Q: What does GGA-PBEsol give for Y2ScInN4 (Cmmm)?
A: The hole eff. mass (directional harmonic avg.) is 0.367 m0, the Voigt–Reuss–Hill shear modulus is 116.5 GPa, the VRH-averaged elastic modulus E is 286.6 GPa, the ν (Hill average) is 0.230 and the vL (polycrystal) is 7.322 km/s.

Task: estimate the PET-OMat-S (machine-learned potential) result for CeAu2Si2 (I4/mmm).
Answer: volume 19.4 Å3/atom
Experiment gives CeAu2Si2 (I4/mmm) a volume of 19.16 Å³/atom (diffraction).